## V4ZnAlN2 (P-6m2)
PET-OMat-S (machine-learned potential) results
remark: without LO-TO splitting
top zone-centre optical mode: 601 cm⁻¹

## lead oxide (PbO2) (Pnnm, orthorhombic), 4.5 GPa
PBEsol results
remark: without LO-TO splitting
top zone-centre optical mode: 641 cm⁻¹
experiment: PbO2 (P42/mnm) at ambient pressure: highest zone-centre phonon 653 cm⁻¹ (Raman)

## Co2PtNiAlSi (I212121, orthorhombic), -1% (100) biaxial strain
r²SCAN results
remark: without LO-TO splitting
top zone-centre optical mode: 439 cm⁻¹

## Ca3PtO4 (I4/mmm)
MACE-MPA-0 (machine-learned potential) results
remark: without LO-TO splitting
top zone-centre optical mode: 653 cm⁻¹